DFT results

Formula, Symmetry, Case, Theory, Remark, Result, measured
IPPbSr, -, "isolated sheet, 2L, θ = 180°, Pb atop Sr", DFT-PBE, doubtful, work function Φ 6.05 eV, -
Fe2CoNiB4, Pm, 1 + 1 superlattice, SevenNet-0 (machine-learned potential), -, B_0 257 GPa, -
Bi₂Te₃, -, "isolated sheet, 2L, θ = 180°, Te atop Bi", PET-OMat-S+D3(BJ) (machine-learned potential), -, binding energy per unit area between the two layers 0.359 J/m2, -
WMoS4, P-6m2, -, GFN1-xTB (tight binding), doubtful: it relaxed to a cell whose proportions differ from the given one's by over 8%, CBM effective mass 0.85 m0, -
MgCdO2, P4/mmm, -, DFT-PBEsol, -, formation energy per atom -1.81 eV per atom, -
GaSe, -, "sheet, two layers, parallel, Se over Ga", PET-OMat-S+D3(BJ) (machine-learned potential), -, binding energy per unit area between the two layers 0.287 J/m2, -
HfS₂SeTeZr, Pm, "m/n superlattice, m = 1, n = 1", DFT (LDA), -, average DOS within approximately ±0.4 eV of the Fermi level 0.174 states/eV per atom, -
MnP-type PdGe, Pnma, -, optB88-vdW, doubtful: it includes the strain energy of another functional's geometry, formation energy per atom -0.42 eV per atom, -
AlLiS₂, P3m1, -, DFT-PBE, doubtful, directional harmonic mean hole mass ⟨1/m_h*⟩⁻¹ 0.985 m0, -
SnCdSeS, R3m, 1 + 1 superlattice, DFT-PBEsol, -, mass per unit volume 6.153 g/cc; average distance from each atom to its closest neighbor 2.797 Å; length of lattice vector a 4.051 Å; c-axis length 19.49 Å; average distance between S and its 6 nearest neighbours 2.808 Å; average distance between Se and its 6 nearest neighbours 2.891 Å, -
CoCu₄IrNi₂, Pc, "m/n superlattice, m = 2, n = 2", DFT-PBE, -, mass per unit volume 10.78 g/cc; average distance from each atom to its closest neighbor 2.522 Å; length of lattice vector a 8.420 Å; length of lattice vector b 5.111 Å; c-axis length 4.460 Å; angle β between the conventional lattice vectors a and c 90.03 degrees, -
YCu2SiGe, I4mm, -, DFT-PBE, -, formation energy per atom -0.55 eV per atom, -
AsBaBr, Cc, -, DFT (LDA), doubtful: it includes the strain energy of another functional's geometry, formation energy per atom -1.13 eV per atom, -
MoS₂Se₂W, P6̄m2, "m/n superlattice, m = 2, n = 2", HSE03, -, calculated electronic band gap 0.86 eV, "MoS2Se2W (alloy, P63/mmc): optical gap 1.74 eV (nanostructure, UV-Vis absorbance)"
AlInO₃, -, "isolated sheet, bilayer, 180° twist, O above subsurface O", PBE+D3(BJ), doubtful, work function Φ 7.92 eV, -
1T-Se₂Ti, P3̄m1, -, PBE+D3(BJ), doubtful, average DOS within approximately ±0.4 eV of the Fermi level 0.326 states/eV per atom, -